Simulation summary

| formula | symmetry | system | theory | remark | result | expt. |
|---|---|---|---|---|---|---|
| AlB2-type TaB2 | P6/mmm | neutral O interstitial, 24-atom cell | r2SCAN | - | average DOS within approximately ±0.4 eV of the Fermi level 0.266 states/eV per atom | - |
| Ta2O5 | Cmmm | neutral vacancy on the oxygen sublattice (site 3 of 3), 28-atom cell | HSE06@PBE | - | calculated max. energy gap near E_F 2.090 eV; calculated HOMO-LUMO energy gap ΔE_HL 2.090 eV | undoped Ta2O5 (phase not stated): band gap = 3.9 eV |
| CdZnS2 | P3m1 | (11-20) surface, 7.9 Å film | PBEsol | - | γ_surf 0.37 J m-2 | - |
| alpha-MoGe2 (001) surface | - | 8.5 Å film | PW91 | - | average DOS within approximately ±0.2 eV of the Fermi level 0.486 states/eV per atom | - |
| K2GeF6 | P-3m1 | (10-10) surface, 14.6 Å film | PET-MAD-S 1.6 (machine-learned potential) | - | γ_surf 0.27 J m-2 | - |
| 2H-PbI2 | P-3m1 | sheet, 4 layers | PBE+D3(BJ) | - | cleaving energy 0.20 J m-2 | - |
| BaN2 (010) surface | C2/c | 8.7 Å film | PBEsol | - | E_vac − E_F 1.83 eV | - |
| alpha-MgH2 (100) surface | P42/mnm | 6.7 Å film | r²SCAN+D3(BJ)-ATM | - | ionization energy 6.23 eV | - |
| ordered MoTe0.25Se1.75 | - | 2D form | PBE | doubtful | CBM depth below vacuum 3.98 eV | - |
| In4AsN3 | P-43m | - | PET-MAD-S 1.6 (machine-learned potential) | - | atomic volume 18.3 Å³/atom | - |
| Ba2MnFeO6 | P4/mmm | - | PBEsol | - | elastic stiffness c13 109.6 GPa; elastic stiffness c33 255.1 GPa; elastic stiffness c44 123.7 GPa; maximum site-projected spin moment 2.695 μ_B | - |
| Hf4SnGeSi2O16 | P-4m2 | - | r2SCAN | doubtful: it includes the strain energy of another functional's geometry | excess enthalpy over a mechanical mixture of I-4m2 Hf2SnSiO8 and I-4m2 Hf2GeSiO8 2.380 meV per atom | - |
| TaCrAlC | P-3m1 | - | PBEsol | - | enthalpy of formation -0.35 eV/atom | - |
| Bi2Sb2SeTe5 | Pm | 2D form, 3 layers | rVV10 | doubtful | ionization energy 5.02 eV | - |
| ScAlO3 | R3c | - | SevenNet-0 (machine-learned potential) | - | atomic volume 10.1 Å³/atom | ScAlO3 (Pnma): volume = 9.30 Å³/atom (293 K, diffraction) |
| B2 ScAg | Pm-3m | (110) surface, 9.7 Å film | r²SCAN+rVV10 | doubtful: it includes the strain energy of another functional's geometry | γ_surf 1.41 J m-2 | - |
| YScGeSiO7 | P1 | - | PBEsol | - | ⟨ε_∞⟩ 3.589; directionally averaged long-wavelength refractive index 1.894 | - |
| Ca2SeTe | R-3m | (11-20) surface, 8.7 Å film | PBEsol+D3(BJ) | - | CBM depth below vacuum 2.72 eV | - |
| SnGe2O6 | C2 | - | SevenNet-l3i5+D3(BJ) (machine-learned potential) | - | K_0 32 GPa | - |
| NiAs2O6 | P-31m | - | PBE | - | magnetization M 0.22 μ_B/atom | - |
| HfSiC2 (11-20) surface | R3m | 6.6 Å film | HSE06@PBE | - | calculated electronic band gap 1.57 eV | - |
| MgZnSi2O6 | R3 | vanadium atom occupying a silicon lattice site (site 1 of 2), 1 in 8 | PBEsol | - | lattice parameter a 4.788 angstrom; length of lattice vector c 13.69 angstrom; mean dopant–neighbour distance over the 6 closest atoms 1.911 angstrom; ΔV_atom/V_atom 1.532 % | - |
| WMo3Se6Te2 | P3m1 | iodine atom occupying a tellurium lattice site (site 1 of 2), 1 in 6 | PBE+D3(BJ) | - | substitution energy E_sub 0.78 eV | - |
| hcp Cu | P63/mmc | neutral H interstitial, 36-atom cell, from the pure elements | PBEsol | doubtful | defect formation enthalpy ΔH_f 0.27 eV | - |
| Hf2Ga | I4/mcm | - | PET-OMAD-S (machine-learned potential) | - | atomic volume 19.1 Å³/atom | volume = 19.74 Å³/atom (diffraction) |
| Mg3SSeTe | P3m1 | neutral vacancy on the magnesium sublattice (next to 1 Se and 3 Te), 54-atom cell | SCAN | doubtful | total magnetic moment per cell 1.991 μ_B | - |
| hexagonal CdH2O2 | - | 2D form, 3 layers | optB88-vdW | - | calculated electronic band gap 1.88 eV | CdH2O2 (P-3m1): band gap = 4.45 eV (nanostructure, 40 nm, optical absorption) |
| Ta2NbCN2 | Amm2 | - | PBE | - | Θ_D (elastic) 550.3 K | - |
| CrB (001) surface | Cmcm | 5.8 Å film | PBEsol | - | average DOS within approximately ±0.2 eV of the Fermi level 0.766 states/eV per atom; spin polarisation near the Fermi level 25.67 %; maximum site-projected spin moment 1.202 μ_B | - |
| Sc6YGaN8 | P-1 | - | SevenNet-0 (machine-learned potential) | - | K_0 195 GPa | - |
| TiCrN2 (110) surface | P4/mmm | 4.2 Å film | PBE | - | magnetization M 0.68 μ_B/atom | - |
| TiCoSi4 (010) surface | Amm2 | 3.5 Å film | LDA | doubtful: it includes the strain energy of another functional's geometry | γ_surf 1.70 J m-2 | - |